Simulation summary

UAs2 (space group #129); vdW-DF3-opt2; E_form -0.66 eV per atom; vs experimental value: formation enthalpy -252 kJ/mol (298 K)
ZnSeO3 (space group #61); r²SCAN0; V/N 13.3 Å^3/atom; vs experimental value: volume 13.40 Å³/atom (diffraction)
CoTa2O6 (space group #136); BLYP; Co spin moment 2.49 μB
Ba2YTaO6 (space group #225); HSE06, corrected for spin-orbit coupling; calculated VBM–CBM gap 4.93 eV; vs experimental value: band gap 4.6 eV (powder, diffuse reflectance)